First-principles data

alpha-Ti (P63/mmc)
functional: GGA-PBEsol
remark: without LO-TO splitting
highest optical phonon frequency at Γ: 195 cm^-1

BiSbSe$_{3}$, 2D form
functional: GGA-PBEsol
remark: without LO-TO splitting
highest optical phonon frequency at Γ: 201 cm^-1

LuYF$_{6}$ (#10)
functional: GGA-PBE
remark: doubtful; without LO-TO splitting
highest optical phonon frequency at Γ: 444 cm^-1

ZnSnO$_{2}$ (#99)
functional: PBE+D3(BJ)
remark: without LO-TO splitting
highest optical phonon frequency at Γ: 518 cm^-1

AlBNSb (#187)
functional: PBE+D3(BJ)
remark: without LO-TO splitting
highest optical phonon frequency at Γ: 932 cm^-1

Nb$_{2}$SnNiO$_{8}$ (#12)
functional: PET-OMat-S (machine-learned potential)
remark: without LO-TO splitting
highest optical phonon frequency at Γ: 900 cm^-1

AlZn$_{2}$Hf (#123)
functional: PET-OMat-S (machine-learned potential)
remark: without LO-TO splitting
highest optical phonon frequency at Γ: 294 cm^-1

Ni$_{3}$Mn$_{2}$CrP$_{3}$ (#38)
functional: PET-OMat-S (machine-learned potential)
remark: without LO-TO splitting
highest optical phonon frequency at Γ: 395 cm^-1

La2TiMnS6 (Fm-3m)
functional: SevenNet-l3i5 (machine-learned potential)
remark: without LO-TO splitting
highest optical phonon frequency at Γ: 484 cm^-1

Bi$_{2}$Sn$_{4}$Cu$_{5}$Au (#8)
functional: PET-OMAD-S (machine-learned potential)
remark: without LO-TO splitting
highest optical phonon frequency at Γ: 235 cm^-1

zinc-blende gallium arsenide, +0.8% uniaxial strain along [110]
functional: DFT-LDA
remark: without LO-TO splitting
highest optical phonon frequency at Γ: 272 cm^-1
expt.: unstrained GaAs (F-43m): highest zone-centre phonon 269.1 cm⁻¹ (polycrystal, 295 K, micro-Raman)

ordered ZnTe$_{0.5}$S$_{0.5}$ (#115)
functional: PET-OMAD-S (machine-learned potential)
remark: without LO-TO splitting
highest optical phonon frequency at Γ: 266 cm^-1